DFT results

When InAu2Bi (Pmmn) is calculated with PBEsol, the a is 4.377 angstrom, the lattice parameter b is 5.506 angstrom, the unit cell dimension c is 7.803 angstrom, the mass per unit volume is 12.68 g/cm^3 and the average nearest-neighbor distance ⟨d_NN⟩ is 2.813 angstrom. When NiPdO2 (R-3m, no. 166) (under biaxial strain of -0.5% in the (0001) plane) is calculated with LDA, the DOS within ~0.2 eV of E_F is 0.602 states/eV per atom, the avg. Fermi velocity v_F is 3.177 10⁵ m/s, the strain energy is 0.655 meV/atom and the half-trace of the in-plane stress tensor (compression negative) is -1.741 GPa. We ran LDA on Al2GaPSb2 (P3m1, no. 156) (under biaxial strain of +2.4% in the (0001) plane) and found that its computed band gap is 0.00 eV. We ran r²SCAN on In2P2S2Te3Se3 (P1) and found that its nearest-neighbor distance averaged over Te atoms is 2.465 angstrom. We ran PBEsol on tetragonal scheelite bismuth orthovanadate (uniaxially strained by +1% along [001]) (remark: without LO-TO splitting) and found that its highest Γ-point phonon frequency is 809 1/cm. In the lab, unstrained BiVO4 (monoclinic scheelite (clinobisvanite), C2/c) shows a highest zone-centre phonon of 826 cm⁻¹ (powder, Raman spectroscopy). When NbNaO2 (R3m, no. 160) is calculated with GW (G0W0@HSE06), the computed band gap is 2.52 eV. When K2CuBi (Cmcm) is calculated with PBEsol, the hole effective mass (harmonic mean over directions) is 1.210 m_0, the Hill shear modulus is 7.86 GPa, the Young's modulus (Voigt–Reuss–Hill average) is 20.50 GPa, the VRH Poisson's ratio is 0.303 and the polycrystalline longitudinal elastic wave velocity v_l is 2.515 km s⁻¹. We ran HSE06 on TlIn4I5 (Immm) and found that its computed band gap is 1.97 eV. We ran MS-B86bl on GaAlCu4S6 (Cm, no. 8) (+2.4% (001) biaxial strain, out-of-plane dimension fixed) and found that its DOS within ~0.4 eV of E_F is 0.559 states/eV per atom. We ran r²SCAN on MoZrHfN3 (P-6m2, no. 187) and found that its a is 3.051 angstrom, its unit cell dimension c is 16.64 angstrom, its mass per unit volume is 10.09 g/cm^3 and its average nearest-neighbor distance ⟨d_NN⟩ is 2.211 angstrom. When CsClF6 (R-3m) (-2% uniaxial strain along [11-20]) is calculated with r²SCAN (remark: doubtful: two programs disagree under PBEsol), the mean atomic volume is 17.8 A^3/atom. When In2S3 (C2/m) (+3% biaxial strain in the (001) plane) is calculated with r²SCAN, the a is 6.769 angstrom, the lattice parameter b is 11.73 angstrom, the unit cell dimension c is 6.537 angstrom, the mass per unit volume is 4.462 g/cm^3, the average nearest-neighbor distance ⟨d_NN⟩ is 2.586 angstrom and the minimum first-shell distance around S is 2.578 angstrom. In experiments on unstrained In2S3 (β, I41/amd), the density is 4.61 g/cm³. When HfSH2 (R3m) is calculated with RPA@r2SCAN (remark: doubtful: it includes the strain energy of another functional's geometry), the formation energy from the elements is -0.98 eV atom⁻¹. When Li2KSbS4 (I-42m, no. 121) is calculated with HSE06, the computed band gap is 3.30 eV. We ran vdW-DF on pseudocubic Si3P4 (P-43m, no. 215) and found that its compression modulus is 64 GPa. We ran SevenNet-l3i5 (machine-learned potential) on AgCd3Ba2 (R-3m, no. 166) and found that its c44 is 10.62 GPa, its VRH Poisson's ratio is 0.362, its polycrystalline longitudinal elastic wave velocity v_l is 2.345 km s⁻¹, its S-wave velocity of the polycrystalline material is 1.090 km s⁻¹ and its θ_D from the mean sound velocity is 116.9 K. When HgBa2O2Cl2 (C2/m, no. 12) is calculated with GW (G0W0@PBE), the computed band gap is 5.30 eV. We ran r2SCAN+SOC on AlCo3W2 (Cmmm, no. 65) (under biaxial strain of -2.4% in the (001) plane) and found that its DOS within ~0.2 eV of E_F is 0.778 states/eV per atom, its strain energy is 21.92 meV/atom and its half-trace of the in-plane stress tensor (compression negative) is -11.63 GPa. We ran HSE06 on CdMgS2 (P3m1, no. 156) (-3% strain along the [1-100] axis, no transverse cell relaxation) and found that its computed band gap is 2.87 eV. We ran PET-OMAD-S (machine-learned potential) on InSn7 (I-42m) (remark: without LO-TO splitting) and found that its highest Γ-point phonon frequency is 145 1/cm. When Sc2Ru2Al (Immm) (-0.8% biaxial strain in the (001) plane) is calculated with PET-OMat-S (machine-learned potential), the strain energy is 1.898 meV/atom and the half-trace of the in-plane stress tensor (compression negative) is -2.152 GPa. We ran rVV10 on Sn3TeSe5 (R3, no. 146) (under biaxial strain of +0.75% in the (0001) plane) (remark: without LO-TO splitting) and found that its highest Γ-point phonon frequency is 205 1/cm. We ran LDA on Ni2Cu3 (R-3m) (remark: doubtful: it includes the strain energy of another functional's geometry) and found that its formation energy from the elements is 0.02 eV atom⁻¹. We ran vdW-DF-C09 on ZnTi2N (R-3m, no. 166) and found that its DOS within ~0.2 eV of E_F is 0.674 states/eV per atom and its avg. Fermi velocity v_F is 2.910 10⁵ m/s. We ran PBEsol+D3(BJ) on OsScNaH6 (F-43m, no. 216) and found that its compression modulus is 87 GPa. We ran r²SCAN on TiSi5C6 (R3) and found that its hole effective mass (harmonic mean over directions) is 1.531 m_0. When Al2Ga2As3P (Cmm2, no. 35) is calculated with PET-OMAD-S (machine-learned potential), the formation energy from the elements is -0.39 eV atom⁻¹. We ran r²SCAN on AgRh2Ru (P3m1, no. 156) (remark: without LO-TO splitting) and found that its highest Γ-point phonon frequency is 253 1/cm. We ran r²SCAN on Mn2BiS (R-3m) and found that its net magnetization is 2.24 Bohr magnetons per atom. When 2H-gallium(III) phosphide (uniaxially strained by +0.8% along [11-20]) is calculated with r²SCAN, the average transverse strain is -0.170 %. When Pt3Rh (I4/mmm, no. 139) is calculated with HSE12s, the computed band gap is 0.00 eV. When Lu2BiSbO6 (R3) is calculated with rev-vdW-DF2 (remark: doubtful: it includes the strain energy of another functional's geometry), the formation energy from the elements is -2.52 eV atom⁻¹.